{"compound": "CsKBi2O5", "space_group": "P1", "method": "DFT (PBEsol)", "ε_∞ (isotropic average)": 4.597, "long-wavelength refractive index n_∞ averaged over polarisation directions": 2.144}
{"compound": "MgCdZnS3", "space_group": "Imm2", "method": "DFT (PBEsol)", "ε_∞ (isotropic average)": 5.420, "long-wavelength refractive index n_∞ averaged over polarisation directions": 2.328}
{"compound": "Cu2CdSiS4", "space_group": "Pmn21", "system": "-1.5% uniaxial strain along [010]", "method": "DFT (PBEsol)", "remark": "doubtful", "ε_∞ (isotropic average)": 7.845, "long-wavelength refractive index n_∞ averaged over polarisation directions": 2.801}
{"compound": "Sr3PbSe4", "space_group": "P4/mmm", "system": "+1% biaxial strain parallel to (001), zero out-of-plane strain", "method": "DFT (PBEsol)", "remark": "doubtful", "ε_∞ (isotropic average)": 7.952, "long-wavelength refractive index n_∞ averaged over polarisation directions": 2.820}
{"compound": "LuInN2", "space_group": "I4_1/amd", "method": "DFT (PBEsol)", "remark": "doubtful", "ε_∞ (isotropic average)": 9.528, "long-wavelength refractive index n_∞ averaged over polarisation directions": 3.087}
{"compound": "TiPd2O6", "space_group": "P-31m", "system": "constrained to the ZrPd2O6 lattice", "method": "AM05+U", "remark": "doubtful", "ε_∞ (isotropic average)": 15.61, "long-wavelength refractive index n_∞ averaged over polarisation directions": 3.951}
{"compound": "Ca2CdWO6", "space_group": "R3", "method": "r²SCAN+D3(BJ)", "ε_∞ (isotropic average)": 4.289, "long-wavelength refractive index n_∞ averaged over polarisation directions": 2.071, "birefringence Δn (n_e − n_o)": -0.033}
{"compound": "Ba2WO5", "space_group": "Pnma", "system": "ε_[100] = +1.2%, uniaxial", "method": "r²SCAN+D3(BJ)", "ε_∞ (isotropic average)": 4.200, "long-wavelength refractive index n_∞ averaged over polarisation directions": 2.050}
{"compound": "LiCaBr3", "space_group": "R3c", "method": "DFT (PBEsol)", "ε_∞ (isotropic average)": 3.408, "long-wavelength refractive index n_∞ averaged over polarisation directions": 1.846, "birefringence Δn (n_e − n_o)": -0.001}
{"compound": "SrBiSbSnO6", "space_group": "R3", "method": "DFT (r2SCAN)", "ε_∞ (isotropic average)": 4.298, "long-wavelength refractive index n_∞ averaged over polarisation directions": 2.073, "birefringence Δn (n_e − n_o)": -0.052}
{"compound": "RbH2SI", "space_group": "Pmma", "method": "DFT (PBEsol)", "ε_∞ (isotropic average)": 2.797, "long-wavelength refractive index n_∞ averaged over polarisation directions": 1.673}
{"compound": "CsYSnCl6", "space_group": "P312", "system": "(0001) in-plane biaxial strain of -2.25%", "method": "DFT (PBEsol)", "ε_∞ (isotropic average)": 2.930, "long-wavelength refractive index n_∞ averaged over polarisation directions": 1.712, "birefringence Δn (n_e − n_o)": -0.167}
{"compound": "Mg2TeO5", "space_group": "Cmcm", "method": "DFT (r2SCAN)", "ε_∞ (isotropic average)": 3.139, "long-wavelength refractive index n_∞ averaged over polarisation directions": 1.772}
{"compound": "LiLuNiSn", "space_group": "F-43m", "method": "DFT (PBEsol)", "remark": "doubtful", "ε_∞ (isotropic average)": 22.70, "long-wavelength refractive index n_∞ averaged over polarisation directions": 4.765}
{"compound": "La4O4TeS", "space_group": "Cmmm", "method": "DFT (PBEsol)", "ε_∞ (isotropic average)": 6.387, "average lattice thermal conductivity at room temperature [W/m·K]": 2.793, "average κ_L at room temperature (isotopically pure) [W/m·K]": 2.802, "long-wavelength refractive index n_∞ averaged over polarisation directions": 2.527}
{"compound": "InGaY2N4", "space_group": "R3m", "method": "DFT (PBEsol)", "remark": "doubtful", "ε_∞ (isotropic average)": 7.760, "long-wavelength refractive index n_∞ averaged over polarisation directions": 2.786}
{"compound": "Sr4CaCdO6", "space_group": "C2/m", "method": "DFT (PBEsol)", "ε_∞ (isotropic average)": 4.211, "long-wavelength refractive index n_∞ averaged over polarisation directions": 2.052}
{"compound": "ZnIn2TiO6", "space_group": "R3", "method": "DFT (r2SCAN)", "ε_∞ (isotropic average)": 4.830, "long-wavelength refractive index n_∞ averaged over polarisation directions": 2.198, "birefringence Δn (n_e − n_o)": -0.114}
{"compound": "TeSe3O12", "space_group": "P2", "system": "+1.5% shear strain between [001] and [010]", "method": "DFT (PBEsol)", "remark": "doubtful", "ε_∞ (isotropic average)": 5.055, "long-wavelength refractive index n_∞ averaged over polarisation directions": 2.248}
{"compound": "Cs2RbTlPd2S4", "space_group": "Cm", "method": "DFT (PBEsol)", "remark": "doubtful", "ε_∞ (isotropic average)": 7.443, "long-wavelength refractive index n_∞ averaged over polarisation directions": 2.728}
{"compound": "La2Ga2Te3Se", "space_group": "Pm", "method": "DFT (PBEsol)", "remark": "doubtful", "ε_∞ (isotropic average)": 17.37, "long-wavelength refractive index n_∞ averaged over polarisation directions": 4.168}
{"compound": "monoclinic Ba2BiSbO6", "system": "ε_[100] = +2%, uniaxial", "method": "DFT (PBEsol)", "ε_∞ (isotropic average)": 5.541, "long-wavelength refractive index n_∞ averaged over polarisation directions": 2.354}
{"compound": "STO", "space_group": "R3c", "method": "SG4", "ε_∞ (isotropic average)": 6.165, "long-wavelength refractive index n_∞ averaged over polarisation directions": 2.483, "birefringence Δn (n_e − n_o)": -0.033, "experiment": "SrTiO3 (cubic perovskite, Pm-3m): electronic permittivity 5.1 (single crystal, ellipsometry), refractive index 2.38 (at 633 nm, 298 K); SrTiO3 (phase not stated): size of the birefringence 0.0024 (single crystal, fully 18O-substituted, approximate low-temperature maximum, under 1.40 kV/cm along [110], rotating analyzer)"}
{"compound": "tantala", "space_group": "Pmmn", "method": "r²SCAN+D3(BJ)", "ε_∞ (isotropic average)": 4.724, "long-wavelength refractive index n_∞ averaged over polarisation directions": 2.174, "experiment": "Ta2O5 (phase not stated): electronic permittivity 4.84 (from refractive index squared), refractive index 2.27 (at 488 nm)"}